Simulation summary

Compound, Space group, experimental value, Theory, Average volume per atom [Å^3/atom]
Cd₃Te₂Se, Imm2, -, r2SCAN+rVV10, 32.4
BeGe₂P₂, P222, -, r2SCAN+rVV10, 18.4
Fe₁₁Co₂Pt₃, Pm3̄m, -, r2SCAN, 12.6
Ca3WInAs5, Pm, -, r2SCAN, 25.3
Hf₂CuSi₃, P4̄m2, -, r2SCAN, 15.3
FeCo2Ga4, Cmmm, -, r2SCAN, 13.1
CuHf₂O₅, P6̄m2, -, r2SCAN, 14.3
alpha-MnSe, Fm3̄m, volume = 20.66 Å³/atom (diffraction), r2SCAN+rVV10, 19.6
LiMnOs₃, C2/m, -, r2SCAN, 14.5
In₂MoO₃, P3, -, r2SCAN, 17.9
NaFeO3, R-3c, -, r2SCAN, 10.1
BaY₃Si₂, Imm2, -, r2SCAN, 33.6